Simulation summary

At the DFT (PBEsol) level, beta-caesium chloride shows a cell volume per atom of 41.1 Å3/atom. In the lab, it shows a volume of 43.24 Å³/atom (diffraction).
At the PET-OMAD-S (machine-learned potential) level, CaZn2As2 (space group P-3m1, no. 164) shows a bulk elastic modulus of 62 GPa.
According to PET-OMAD-S (machine-learned potential), zinc-blende gallium monoarsenide (space group F-43m, no. 216) has a hardness (Vickers, empirical estimate) of 5.676 GPa, a longitudinal sound velocity v_l (polycrystalline) of 4.639 km s⁻¹, a v_t (polycrystal) of 2.666 km s⁻¹ and a Debye temperature from elastic constants of 311.3 K. As measured, it has a Knoop hardness of 750 kgf/mm² (300 K), a longitudinal speed of sound of 5.15 km/s (acoustic velocity for backward Brillouin scattering), a transverse speed of sound of 3.35 km/s (single crystal, 300 K, piezoelectrically active shear mode) and a Debye temperature of 346 K (zincblende, from elastic constants).
According to DFT (PBEsol), nickel monoboride (space group Pnma, no. 62) has a density of 7.331 g/cc, a mean nearest-neighbor separation of 1.947 Å, a unit-cell parameter a of 5.420 Å, a cell parameter along the b axis of 2.961 Å, a unit-cell parameter c of 3.924 Å and a Ni-site bond length averaged over the 7 nearest neighbours of 2.135 Å. In experiments on NiB (CrB type, Cmcm), the density is 7.13 g/cm³.